Computed values

Formula, Space group, System, Functional, Volume per atom [Å³/atom], measured
Ba2RuRhGe2, "P-4m2, No. 115", -0.5% uniaxial strain along [100], HSE, 29.1, -
MgAgPdAu, "Pmmm, No. 47", -, r²SCAN, 16.4, -
HfSn3Zr4P2, "Fmmm, No. 69", -, HSE, 24.3, -
LaPt2ZnAg, "F222, No. 22", -, PET-MAD-S 1.6 (machine-learned potential), 20.1, -
Cu2In, I4/mmm, -, GGA-PBEsol, 14.5, -
TiTaWCu, "F-43m, No. 216", -, HSE, 15.6, -
TiPt2Cu, I4/mmm, -, HISS, 14.1, -
antiperovskite tetramanganese nitride, -, at 12 GPa, GGA-PBEsol, 9.6, Mn4N (Pm-3m) at ambient pressure: volume 11.57 Å³/atom (diffraction)
Rb2CdF6, "Fm-3m, No. 225", -, PET-MAD-S 1.6 (machine-learned potential), 17.9, -
Cs2Na2Mg4As3P, I4mm, at 8 GPa, GGA-PBEsol, 22.4, -
zinc blende gallium nitride, "F-43m, No. 216", -, GFN1-xTB (tight binding), 12.9, GaN (P63mc): volume 11.52 Å³/atom (diffraction)
InAl5PAs5, "Pmm2, No. 25", -, r²SCAN, 23.3, -
rock-salt ZrC, Fm-3m, -1% uniaxial strain along [111], rev-vdW-DF2, 12.8, "unstrained ZrC (Fm-3m): volume 12.98 Å³/atom (298 K, diffraction)"
ZrSnO4, "Cmmm, No. 65", -, r²SCAN, 12.6, -
WCoCuAl, "P4mm, No. 99", -, GGA-PBEsol, 12.5, -
TaNb3PN3, "Cm, No. 8", -, HSE, 11.9, -